Ca2Ge7O16 (P-4b2): calculated and measured properties

Volume
- calculated, r²SCAN: 12.03 Å³/atom
- calculated, HSE06: 12.06 Å³/atom
- calculated, r²SCANh: 11.94 Å³/atom
- calculated, PBE0: 12.06 Å³/atom
- experiment: 11.92 Å³/atom (295 K, diffraction)

Band gap
- calculated, r²SCANh: 4.89 eV
- calculated, DD-r²SCANH with spin-orbit coupling: 6.73 eV
- calculated, r²SCAN: 3.85 eV
- calculated, G0W0 with spin-orbit coupling: 5.99 eV
- calculated, evGW0: 6.33 eV
- calculated, PBE0: 5.82 eV
- calculated, HSE06: 5.08 eV
- calculated, HSE06 with spin-orbit coupling: 5.05 eV
- calculated, DD-RSH-CAM with spin-orbit coupling: 7.09 eV
- calculated, GW (G0W0 from r²SCAN): 5.99 eV
- experiment: 5.5 eV (optical gap, powder, diffuse reflectance)